CoPAs2Cl2 in C2, No. 5
functional: rev-vdW-DF2
net moment: 0.2 μB/atom

TaSn2SSe5, two-dimensional crystal
functional: DFT (r2SCAN)
density of states within about 0.4 eV of the Fermi level: 0.210 states/eV per atom

Ge3Si3N8 in P-6, neutral H interstitial, 28-atom cell, from the pure elements
functional: DFT-PBE
defect formation energy: 2.9 eV

BaFe2S4 in P63, No. 173, Fe-site Zn (Zn_Fe), 1 in every 8 substituted
functional: DFT-PBEsol
largest spin moment on one atom: 2.788 μB

BaFe2Al9 in P6/mmm, Cu substituting for Fe, 16.7% Cu
functional: DFT-PBEsol
lattice constant a: 7.950 Å
lattice constant c: 3.938 Å
mean distance from the doped site to its 9 nearest neighbours: 2.521 Å
change in volume per atom: 0.475 %

zinc-blende SiGe(110) slab, 7.8-Å-thick slab passivated with hydrogen
functional: DFT-PBEsol
distance between the film's outermost nuclei other than H: 5.818 Å
shortest distance between two atoms other than H: 2.382 Å

Ta2Ga3, slab cut parallel to the (100) plane, thickness ≈ 10 Å, indexed as {310} in the underlying cubic cell, In substituted for the outermost Ga
functional: DFT-PBEsol
density of states within about 0.2 eV of the Fermi level: 0.572 states/eV per atom

Sc3AlN4(11-20) slab in R-3m, No. 166, 7.8 Å thick layer
functional: DFT-PBE
computed smallest direct gap: 0.296 eV

WSnTeSe3 in C2/m, No. 12
functional: optB88-vdW
volume: 29 Å³/atom

C54-TiSi2(001) slab, 10.6 Å thick layer
functional: MS2
computed band gap: 0.0 eV
experiment: bulk TiSi2 (Fddd): band gap 0 eV (a metal, no gap)

Cd3SSe2 in Cm, No. 8, neutral Cd monovacancy (V_Cd) (site 6 of 6), supercell of 36 atoms
functional: AM05
remark: doubtful: the moment doesn't fit the electron count, so bands are partly filled on this k-mesh
net spin moment of the cell: 1.212 μB
largest spin moment on one atom: 0.324 μB

Ge5SiN8 in I-4, No. 82, N-site O (O_N) (next to 2 Ge and 1 Si), x_O = 12.5%
functional: DFT-PBEsol
computed widest gap near the Fermi level: 0.856 eV
computed gap between filled and empty levels: 0.000 eV

W2MoS5Se, neutral S on the W site (S_W) (next to 5 S and 1 Se) in a sheet, supercell of 27 atoms
functional: DFT-PBEsol
remark: doubtful
ionization energy: 5.3 eV

ZrTiS3Se in P3m1, No. 156, Se-site I (I_Se), 1 in every 4 substituted
functional: r2SCAN+D3(BJ)
substitution energy: 0.1 eV

InGa3SeS3 in P3m1, No. 156, Se-site As (As_Se), 1 in every 4 substituted
functional: PBEsol+D3(BJ)
remark: doubtful: it includes the strain energy of another functional's geometry
substitution energy: 1.7 eV

demicheleite-(Br) (BiSBr), Bi-site Pb (Pb_Bi), 1 in every 8 substituted
functional: PBE+D3(BJ)
computed widest gap near the Fermi level: 1.801 eV
computed gap between filled and empty levels: 0.000 eV
experiment: undoped BiSBr (Pnma): optical gap 1.96 eV (optical absorption)

BaSrAl4Ga4 in C2/m, No. 12
functional: PBE+D3(BJ)
remark: doubtful: it includes the strain energy of another functional's geometry
energy of formation: -0.4 eV/atom

WMoS2Se2 in Cm, No. 8, two-dimensional crystal, layer number N = 1
functional: DFT-PBEsol
remark: doubtful
mean electron mass: 0.53 m_e

BaN2 in C2/c
functional: DFT-PBEsol
energy of formation: -0.7 eV/atom
experiment: formation enthalpy -172 kJ/mol

MgSiN2(10-10) slab in R-3m, No. 166, 4.1 Å thick layer
functional: DFT-PBEsol
mean distance to the nearest neighbour: 1.823 Å
distance between the film's outermost nuclei: 4.167 Å
shortest distance between two atoms: 1.664 Å

BaSrCa2F8 in P2/m
functional: WC
remark: doubtful: it includes the strain energy of another functional's geometry
energy of mixing from BaCaF4 and SrCaF4 in the R-3m structure: 5.236 meV/atom

Sr2ZrTiO6 in I4/m, (100) surface, 11.2 Å film
functional: DFT-PBE
ionization energy: 5.8 eV

hexagonal-diamond Ge in P63/mmc
functional: DFT-PBE
lattice constant a: 4.061 Å
lattice constant c: 6.693 Å
density: 5.048 g/cm³
mean distance to the nearest neighbour: 2.491 Å
shortest distance between two atoms other than H: 2.491 Å
experiment: Ge (Fd-3m): density 5.323 g/cm³ (at STP); Ge (P63/mmc): a = 3.986, c = 6.577 Å (nanostructure, synchrotron X-ray diffraction)

Cd5S2Se2Te in I-4m2, No. 119
functional: DFT-PBEsol
lowest optical phonon at the zone centre (negative if imaginary): 29.08 cm⁻¹